First-principles data

Q: What does r2SCAN+rVV10 give for KCNS [Pbcm]?
A: The atomic volume is 20.2 Å³/atom.
In the lab, it shows a volume of 20.93 Å³/atom (diffraction).

Task: estimate the HSEsol result for a (11-20)-oriented surface of Al2 As1 P1 [R3m, no. 160] (3.9 Å thick film).
Answer: VBM depth below vacuum 6.35 eV